DFT results

Compound, Symmetry, Method, Result, expt.
Ti3Cu3Ga2, Pmmm, r²SCAN, free-carrier plasma energy without interband screening 3.75 eV; minimum unscreened plasma energy over polarizations 3.36 eV; lowest bulk plasmon energy 15.46 eV; plasmonic figure of merit −ε′/ε″ at 633 nm 0.01; solar absorptance αs (opaque) 45 %; luminous transmittance of a 10 nm thick film 28 %, -
C10H6CaN4O4, "I41/amd, #141", r2SCAN+rVV10, CBM effective mass 4.50 m0, -
CoNb8, "I4/mmm, #139", r²SCAN, G 47.5 GPa; Young's modulus (Y) 131 GPa; Poisson's ratio (μ) 0.38; ρ 8.59 g/cm^3; bulk modulus B 177 GPa; universal elastic anisotropy (AU) 0.26, -
UNi2Cs2S4, "C2/m, #12", r²SCAN, absolute local spin moment on Ni including SOC 0.84 μ_B; absolute local spin moment on U including SOC 1.75 μ_B; total spin mag. moment incl. SO coupling 0.11 μB per formula unit, -
AgYO3, "Pbcm, #57", r2SCAN shifted to the HSE06 gap, "n (E ∥ a, λ = 589 nm) 2.34; b-axis refractive index at 589 nm 2.58; refractive index along the c axis at 589 nm 2.87", -
PdFe2Hf3, "P4/mmm, #123", r²SCAN, average volume per atom 16.6 Å³ per atom, -
Pd6WMg, "P4/mmm, #123", r²SCAN, DOS at EF with SOC 0.32 per eV per atom, -
PtIr7, "Fm-3m, #225", r²SCAN, DOS at EF with SOC 1.02 per eV per atom; cohesion energy calculated with SO coupling 6.18 eV atom⁻¹, -
Cr13V3, "Amm2, #38", r²SCAN, nearest-neighbour Cr–Cr distance 2.55 angstrom; first-neighbor distance r(V–Cr) 2.55 angstrom, -
Sn2AuLa5, "Pbam, #55", r²SCAN, interband part of Im ε(ω) at a photon energy of 3 eV 9.4; interband part of Im ε(ω) at a photon energy of 5 eV 7.2, -
V2NaCs3Br9, "C2/m, #12", r2SCAN+U+rVV10, ΔE_hull 41 meV per atom; ρ 4.43 g/cm^3, -
Cs3HI2, P-3m1, r2SCAN+rVV10, absolute value of the nuclear quadrupole coupling constant of iodine 58.7 MHz; highest pure quadrupole resonance frequency of iodine 17.6 MHz, -
Hg3Ta2SO4F10, "Fdd2, #43", r2SCAN+rVV10 shifted to the HSE06 gap, long-wavelength refractive index 1.87; high-frequency dielectric constant ε∞ 3.50; refractive index at 589 nm 1.96; birefringence in the long-wavelength limit 0.218; optical anisotropy Δn (589 nm) 0.305; Abbe number 12, -
ordered La3AsSe0.5S1.5, "C2/m, #12", r2SCAN+rVV10, enthalpy of formation -2.24 eV atom⁻¹, -
Sn4Cu4Ho3, "Immm, #71", r²SCAN, enthalpy of formation -0.56 eV atom⁻¹, -
GdPSeS3, "P-1, #2", r2SCAN+rVV10, conduction-band mass along the layers 0.89 m0; electron density-of-states effective mass 2.1 m0; effective density of states in the conduction band at 300 K 7.8e+19 cm^-3; energy of the next same-spin conduction band above the lowest conduction band 0.24 eV; hole effective mass mh* 1.5 m0; intralayer hole effective mass 1.4 m0, -
Cu4Y3Si4, "Immm, #71", r²SCAN, position of the reflectivity dip 480 nm; reflectance R(λ_dip) 35 %, -
Rb3Hg2ZnF9, P-3m1, r²SCAN, ΔE_hull 5 meV per atom; cohesive energy per atom 3.22 eV atom⁻¹; ρ 5.88 g/cm^3; formation energy with SOC -2.380 eV atom⁻¹, -
Y2WO10Te2, "C2/c, #15", r²SCAN, CBM effective mass 8.00 m0, -
CrLi3NaSbO6, "C2, #5", r2SCAN+U, enthalpy of formation -2.16 eV atom⁻¹, -
SnGaPt5, "P4/mmm, #123", r²SCAN, mean Bader basin volume V_Bader of Pt 18.3 Å³; mean Bader basin volume V_Bader of Ga 10.1 Å³; mean Bader basin volume V_Bader of Sn 16.0 Å³, -
Ca2FeIr3Si4, P-4m2, r²SCAN, Vzz(Ca) 1.15 ×10²¹ V/m²; EFG asymmetry parameter η at the Ca site 0.05; absolute value of the nuclear quadrupole coupling constant of calcium 1.13 MHz; highest pure quadrupole resonance frequency of calcium 0.243 MHz; Vzz(Fe) -3.12 ×10²¹ V/m²; EFG asymmetry parameter η at the Fe site 0.78, -
Sr2YPt4Sn3, P-4m2, r²SCAN, 5p orbital population per Sn atom (occupied states) 3.0; centroid of the occupied Sn 5p PDOS (EF = 0) -3.17 eV, -
C14H18Cl2N2O2, "P-1, #2", r2SCAN+rVV10, average volume per atom 9.3 Å³ per atom, "volume = 9.64 Å³/atom (200 K, diffraction)"